crystal, symmetry, theory, cell volume per atom [Å³ per atom], measured
LiGaSn, P63mc, DFT-r2SCAN, 21.0, -
LiMoP2O7, P1, r²SCAN+U, 12.3, LiMoP2O7 (P21): volume 12.40 Å³/atom (diffraction)
C2N4SeS, Pc, r²SCAN+D4, 16.5, -
LiBiPoI2, R3m, optB86b-vdW, 36.6, -